DFT results

W₃Se₅S, nanosheet | HSE06@PBE | calculated E_gap 2.16 eV
tetragonal ordered In₀.₇₅Al₀.₂₅P [I4̄2m, no. 121] | PET-OMat-S (machine-learned potential) | relative energy vs. P4̄m2 ordering -8.840 meV/atom
Na2TeO3 [Pma2] | DFT-PBEsol | distance from Na to its farthest first-shell neighbor 2.499 Å
rhombohedral BAlSb₂ [R3m, no. 160] | DFT-PBE | lattice parameter a 4.048 Å | length of lattice vector c 20.41 Å | crystal density 4.838 g/cm^3 | average distance from each atom to its closest neighbor 2.405 Å | minimum first-shell distance around Al 2.585 Å | distance from Al to its farthest first-shell neighbor 2.696 Å
rhombohedral BiNbLi₂O₆ [R3, no. 146] | DFT (LDA) | volume per atom 11.3 Å³ per atom
Ge2SbS2I3 [Cmcm] | rev-vdW-DF2 (remark: doubtful) | mh* (harmonic average over directions) 1.549 mₑ
monoclinic TiSiN₂O [Cc, no. 9] | rev-vdW-DF2 (remark: doubtful) | electron band mass 3.76 mₑ
Li2TaAsO6 [R3] | MACE-MPA-0 (machine-learned potential) (remark: without LO-TO splitting) | top zone-centre optical mode 825 cm-1
cubic SrI₂ [Fm3̄m, no. 225] | HSE06@PBE | calculated E_gap 4.04 eV
tetragonal Cr₄LaC₄ [P4₂/n, no. 86] | DFT-PBE | lattice parameter a 7.161 Å | length of lattice vector c 3.774 Å
orthorhombic CoPtFe₂ [Pmmm, no. 47] | DFT (LDA) (remark: doubtful) | volume per atom 11.5 Å³ per atom
SnGeSeTe, nanosheet, uniaxial strain εxx = -1.6%, x ∥ shortest lattice vector | DFT (LDA) | E_strain 1.070 meV/atom | uniaxial stress (tension positive) -0.929 N/m
Ni2AsSb [P-6m2] | SCAN | volume per atom 15.3 Å³ per atom
trigonal ZrAl₄C₄ [P3̄m1, no. 164], at p = 16 GPa | MACE-MPA-0 (machine-learned potential) | volume per atom 11.1 Å³ per atom
orthorhombic VO₂ [Pnma, no. 62] | PBE+D2 (remark: doubtful: it includes the strain energy of another functional's geometry) | formation enthalpy -2.36 eV per atom; vs experiment: VO2 (alpha, monoclinic, P21/c): formation enthalpy -717.6 kJ/mol (298 K)
Ta2O5 [Pmmn] | MACE-MPA-0 (machine-learned potential) | volume per atom 14.2 Å³ per atom; vs experiment: Ta2O5 (Pmmm): volume 12.73 Å³/atom (diffraction)